{"formula": "AsCl₇", "sg": "P2₁/m", "xc": "r2SCAN+D4", "volume [Å³/atom]": 33}
{"formula": "BeH₂B₂O₅", "sg": "P2₁", "xc": "DFT-PBE", "volume [Å³/atom]": 7}
{"formula": "calcite-type gallium borate", "xc": "DFT (r2SCAN)", "formation energy [eV/atom]": -2.3}
{"formula": "L11 PtCu", "sg": "R-3m", "xc": "DFT-PBE", "density [g/cm³]": 15.33, "energy above competing phases [meV/atom]": -53, "cohesive energy [eV/atom]": 4.69, "states at Fermi level [per eV per atom]": 0.42, "experimental value": "PtCu (hongshiite, R-3m): density 15.63 g/cm³"}
{"formula": "La4O5Te", "sg": "I-4", "xc": "DFT (r2SCAN)", "volume [Å³/atom]": 20}
{"formula": "CoZn₆P₄", "sg": "P4̄3m", "xc": "DFT (r2SCAN)", "volume [Å³/atom]": 17}
{"formula": "SrTi₂Ge₂", "sg": "I4/mmm", "xc": "DFT (r2SCAN)", "density [g/cm³]": 4.97, "energy above competing phases [meV/atom]": 137, "cohesive energy [eV/atom]": 4.38, "states at Fermi level [per eV per atom]": 0.43}
{"formula": "K4As2O7I2", "sg": "C2", "xc": "hybrid DFT (HSE06)", "calculated least direct gap [eV]": 3.10}
{"formula": "CrTiO3", "sg": "R3c", "xc": "hybrid DFT (HSE06)", "net magnetic moment [μB/atom]": 0.4}
{"formula": "SrIrTcO6", "sg": "P-31c", "xc": "DFT (r2SCAN)", "density [g/cm³]": 6.29, "energy above competing phases [meV/atom]": 109, "cohesive energy [eV/atom]": 5.30, "states at Fermi level [per eV per atom]": 0.12}
{"formula": "Gd₈O₈Br₃", "sg": "C2/m", "xc": "r2SCAN+rVV10", "density [g/cm³]": 7.19, "energy above competing phases [meV/atom]": 54, "cohesive energy [eV/atom]": 6.36}
{"formula": "Ba₂TiO₄ (barium orthotitanate)", "sg": "C2/m", "xc": "the RPA on formation and cohesion (on PBEsol's orbitals)", "cohesive energy by the RPA [eV per atom]": 5.70}
{"formula": "KLiBeF₄", "sg": "P3", "xc": "DFT (r2SCAN)", "density [g/cm³]": 2.65, "cohesive energy [eV/atom]": 4.70}
{"formula": "La₄Cu₃MoO₁₂", "sg": "Im3̄m", "xc": "DFT (r2SCAN)", "volume [Å³/atom]": 12, "experimental value": "La4Cu3MoO12 (Pm): volume 14.90 Å³/atom (153 K, diffraction)"}
{"formula": "CsCu₃O₄", "sg": "P4/mmm", "xc": "DFT (r2SCAN)", "density [g/cm³]": 4.46, "cohesive energy [eV/atom]": 3.88}
{"formula": "Li₄CoRuO₆", "sg": "C2", "xc": "r2SCAN+U", "net magnetic moment [μB/atom]": 0.0}